ScCo2Pb (space group Fm-3m) / HSE03 (remark: doubtful; without LO-TO splitting) / maximum zone-center phonon frequency (no LO-TO splitting) 237 1/cm
TaS2 (space group R-3m), under biaxial strain of -2.4% in the (0001) plane / HSE06+D3(BJ) (remark: without LO-TO splitting) / maximum zone-center phonon frequency (no LO-TO splitting) 417 1/cm; vs measured: unstrained TaS2 (2H, P63/mmc): highest zone-centre phonon 404 cm⁻¹ (single crystal, 300 K, Raman spectroscopy)
ordered Sn0.5Ge1.5C3 (space group I-4m2) / GFN1-xTB (tight binding) (remark: without LO-TO splitting) / maximum zone-center phonon frequency (no LO-TO splitting) 906 1/cm
W3VSi2C6 (space group P3m1), at 10 GPa / DFT-r2SCAN (remark: without LO-TO splitting) / maximum zone-center phonon frequency (no LO-TO splitting) 820 1/cm
AuInTe4 (space group C2/m), under biaxial strain of -3% in the (001) plane / PET-OMat-S (machine-learned potential) (remark: without LO-TO splitting) / maximum zone-center phonon frequency (no LO-TO splitting) 164 1/cm
ordered Cd0.5Mg0.5S0.5Te0.5 (space group Pmm2) / PET-OMAD-S (machine-learned potential) (remark: without LO-TO splitting) / maximum zone-center phonon frequency (no LO-TO splitting) 317 1/cm
ZrRu3B (space group Pm-3m) / SevenNet-l3i5 (machine-learned potential) (remark: without LO-TO splitting) / maximum zone-center phonon frequency (no LO-TO splitting) 556 1/cm
MoNb2TaC4 (space group Pmmm) / PET-MAD-S 1.6 (machine-learned potential) (remark: without LO-TO splitting) / maximum zone-center phonon frequency (no LO-TO splitting) 624 1/cm
PbO2 (space group C2/m), +3% [010] uniaxial strain, lateral dimensions fixed / PET-OMat-S (machine-learned potential) (remark: without LO-TO splitting) / maximum zone-center phonon frequency (no LO-TO splitting) 545 1/cm; vs measured: unstrained PbO2 (P42/mnm): highest zone-centre phonon 653 cm⁻¹ (Raman)
CdGeAsSb (space group Cc), under biaxial strain of -1% in the (100) plane / DFT-r2SCAN (remark: without LO-TO splitting) / maximum zone-center phonon frequency (no LO-TO splitting) 258 1/cm
LiScSTe (space group P3m1) / DFT-PBEsol (remark: without LO-TO splitting) / maximum zone-center phonon frequency (no LO-TO splitting) 397 1/cm
NaNCO (space group R3m), at 10 GPa / DFT-PBEsol (remark: without LO-TO splitting) / maximum zone-center phonon frequency (no LO-TO splitting) 2367 1/cm
VCrNi8 (space group P4/m), under biaxial strain of +1.2% in the (001) plane / DFT-PBEsol (remark: without LO-TO splitting) / maximum zone-center phonon frequency (no LO-TO splitting) 280 1/cm
ZnIn2Se4 (space group P-42m), +1% biaxial strain in the (001) plane / PET-OMat-S (machine-learned potential) (remark: without LO-TO splitting) / maximum zone-center phonon frequency (no LO-TO splitting) 198 1/cm
Ca4SbTe2Cl (space group I4/mmm) / DFT-PBEsol (remark: without LO-TO splitting) / maximum zone-center phonon frequency (no LO-TO splitting) 192 1/cm
FeSeS (space group Pmn21) / SOGGA (remark: without LO-TO splitting) / maximum zone-center phonon frequency (no LO-TO splitting) 435 1/cm
ordered In0.5Al0.5Sb (space group R3m), with the lattice vectors of InGaSb2 / SevenNet-l3i5 (machine-learned potential) (remark: without LO-TO splitting) / maximum zone-center phonon frequency (no LO-TO splitting) 262 1/cm
MoWB (space group Cmcm) / DFT-PBEsol (remark: without LO-TO splitting) / maximum zone-center phonon frequency (no LO-TO splitting) 670 1/cm
La2PtAu (space group R-3m) / DFT-HSE06 (remark: without LO-TO splitting) / maximum zone-center phonon frequency (no LO-TO splitting) 130 1/cm
tetragonal rutile VO2, at 5 GPa / DFT-r2SCAN (remark: without LO-TO splitting) / maximum zone-center phonon frequency (no LO-TO splitting) 676 1/cm; vs measured: VO2 (low-temperature phase, P21/c) at ambient pressure: highest zone-centre phonon 710 cm⁻¹ (infrared-active, E perpendicular to a_m, infrared spectroscopy)
hexagonal close-packed Ru, under uniaxial strain of +1.5% in the [0001] direction / DFT-PBEsol (remark: without LO-TO splitting) / maximum zone-center phonon frequency (no LO-TO splitting) 245 1/cm
CaSnS3 (space group Pnma) / DFT-PBEsol (remark: without LO-TO splitting) / maximum zone-center phonon frequency (no LO-TO splitting) 322 1/cm
KSrZr2O6 (space group P4/mmm) / DFT-HSE06 (remark: without LO-TO splitting) / maximum zone-center phonon frequency (no LO-TO splitting) 760 1/cm
Mg2HfZrRh4 (space group P4/mmm) / PET-MAD-S 1.6 (machine-learned potential) (remark: without LO-TO splitting) / maximum zone-center phonon frequency (no LO-TO splitting) 326 1/cm
ordered Hg0.75Zn0.25S0.75Se0.25 (space group P3m1) / MACE-MPA-0 (machine-learned potential) (remark: without LO-TO splitting) / maximum zone-center phonon frequency (no LO-TO splitting) 287 1/cm
Rb2TiCl6 (space group R-3), with the lattice vectors of Rb2ZrCl6 / DFT-PBEsol (remark: without LO-TO splitting) / maximum zone-center phonon frequency (no LO-TO splitting) 325 1/cm
B2 NiAl / DFT-r2SCAN (remark: without LO-TO splitting) / maximum zone-center phonon frequency (no LO-TO splitting) 309 1/cm
Zn2SiO4 (space group P-3m1) / DFT-r2SCAN (remark: without LO-TO splitting) / maximum zone-center phonon frequency (no LO-TO splitting) 941 1/cm
RbTaO3 (space group Pm-3m) / r²SCAN+D3(BJ) (remark: without LO-TO splitting) / maximum zone-center phonon frequency (no LO-TO splitting) 494 1/cm
SrBaNI (space group P-6m2) / DFT-r2SCAN (remark: without LO-TO splitting) / maximum zone-center phonon frequency (no LO-TO splitting) 406 1/cm
ScAgTe2 (space group P-421m) / DFT-r2SCAN (remark: without LO-TO splitting) / maximum zone-center phonon frequency (no LO-TO splitting) 197 1/cm
Ca2Cu2AsSb (space group P-6m2), +2.4% biaxial strain in the (10-10) plane / MACE-MPA-0 (machine-learned potential) (remark: without LO-TO splitting) / maximum zone-center phonon frequency (no LO-TO splitting) 210 1/cm